Calculated properties

Formula; Symmetry; Method; Volume [Å³/atom]; observed
ReO₂I₂; I4/mmm; r2SCAN+rVV10; 23; -
chalcopyrite CuInS2; I-42d; r²SCAN; 21; volume = 21.22 Å³/atom (diffraction)
indium(I) tetrafluoroborate (InBF₄); Pnma; r²SCAN; 15; volume = 16.09 Å³/atom (diffraction)
NaLiZnS₂; Amm2; r²SCAN; 19; -
Sn₂Sb₂Te₂Se₃; P3̄m1; r2SCAN+rVV10; 29; -
LiIr; P6₃/mmc; r²SCAN; 13; LiIr (P-6m2): volume = 13.36 Å³/atom (diffraction)
NaBa2Mg2Sb2As; P63/mmc; r²SCAN; 32; -
Y₄PtZn₃; Im3̄m; r²SCAN; 22; -
SrPtSb; I4₁md; r2SCAN+rVV10; 26; -
KH₃Se₂; Cm; r²SCAN; 23; -
ZrGa₂; Fd3̄m; GGA-PBE; 17; ZrGa2 (Cmmm): volume = 17.69 Å³/atom (diffraction)
YCoC₂; Amm2; r2SCAN+rVV10; 12; -
Pd4AgCdP; P4/mmm; GGA-PBEsol; 15; -
K₂Hg₃Sb; P6̄m2; r²SCAN; 33; -
Y2ReTc3; P63/mmc; r²SCAN; 18; -
MgTa₃H₈; Pm3̄m; r²SCAN; 8; -
silver(I) cyanate (AgOCN); P2₁/m; rev-vdW-DF2; 15; volume = 14.89 Å³/atom (diffraction)
PtSnS; R3; r2SCAN+rVV10; 19; -
La2PtGeI2; P3m1; r2SCAN+D4; 33; -
LiTi₄Si₄; Immm; r²SCAN; 15; -
PdO2; P63mc; r2SCAN+rVV10; 11; -
LiRaF3; P63/mmc; r²SCAN; 14; -
Ca₆Ti₅GeO₁₈; P2₁; r²SCAN; 11; -
Na₂PdP₂; P4/mbm; r2SCAN+rVV10; 18; -